hexagonal ordered Mg1.5Hg1.5Pd [P-62m] by DFT-r2SCAN => reflectance (450 nm) 72 %, reflectance (550 nm) 77 %, reflectance (633 nm) 81 %, reflectance (650 nm) 81 %
hexagonal KSrCO3F [P-6m2] by DFT-HSE06 => calculated least direct gap 5.91 eV, calculated band gap with spin-orbit coupling 5.91 eV; vs lab value: optical gap 6.36 eV (single crystal, UV transmission cut-off wavelength)
BaBe2Cl6 [C2/c] by r2SCAN+rVV10 => distance to the next valence band 0.13 eV
rhombohedral TaScNi2O6 [R3] by r2SCAN+U => magnetic moment 0.0 μB per atom